When ordered Sr0.75Ca0.25Hg2 (Cm) is calculated with PET-OMAD-S (machine-learned potential), the incompressibility is 39 GPa.
We ran DFT-r2SCAN on ordered AlP0.5As0.25Sb0.25 (R3m) (pressure: 4 GPa) and found that its lowest Γ-point phonon frequency excluding acoustic modes (imaginary reported as negative) is 51.03 cm⁻¹, its mean phonon thermal conductivity κph at a temperature of 300 K is 30.51 W/(m·K), its phonon thermal conductivity perpendicular to the c-axis at 300 K is 38.58 W/(m·K) and its isotropic average of the lattice thermal conductivity tensor at 300 K in the absence of isotopic disorder is 30.75 W/(m·K).
When CuSi (Immm) is calculated with DFT-r2SCAN, the unit-cell edge length a is 2.508 Å, the b-axis lattice constant is 3.646 Å, the length of lattice vector c is 12.10 Å, the density is 5.503 g cm⁻³, the average nearest-neighbor distance is 2.416 Å and the minimum distance from Cu to its nearest neighbors is 2.427 Å.
When ordered Ag2AuTa0.5Nb0.5Se3.5S0.5 (Pm) is calculated with r2SCAN+SOC, the atomic volume is 28.9 Å3/atom.
We ran SevenNet-0 (machine-learned potential) on ordered In0.5Ga0.5As0.25P0.75 (R3m) (pressure: 1 GPa) and found that its atomic volume is 23.9 Å3/atom.
We ran DFT-PBEsol on tetragonal barium peroxide (-1.5% biaxial strain parallel to (110)) and found that its atomic volume is 15.7 Å3/atom. Experiment gives unstrained BaO2 (I4/mmm) a volume of 16.52 Å³/atom (diffraction).
When CaCu2SiO4 (I-42m) is calculated with HSEsol, the computed smallest direct gap is 2.318 eV, the directionally averaged hole effective mass (harmonic mean) is 2.066 m0, the polycrystalline shear modulus in the Voigt-Reuss-Hill approximation is 29.89 GPa, the modulus of elasticity (Hill average) is 82.17 GPa, the C11 is 201.9 GPa and the C12 is 127.5 GPa.
We ran DFT (LDA) on germanium telluride (GeTe) (R-3m) and found that its atomic volume is 26.8 Å3/atom. Measurements on GeTe (Fm-3m) find a volume of 27.16 Å³/atom (diffraction).